1. BaPdTe (space group #187): vdW-DF3-opt1 volume 28.8 Å³ per atom
2. yttrium orthoaluminate (space group #167): r²SCAN+D3(BJ)-ATM volume 10.0 Å³ per atom; vs measured: YAlO3 (P63/mmc): volume = 12.34 Å³/atom (diffraction)
3. Cu2NiSiO4 (space group #10), -0.8% axial strain in the [001] direction: PBEsol volume 9.9 Å³ per atom
4. HgBiSb (space group #156): r²SCAN+rVV10 volume 30.4 Å³ per atom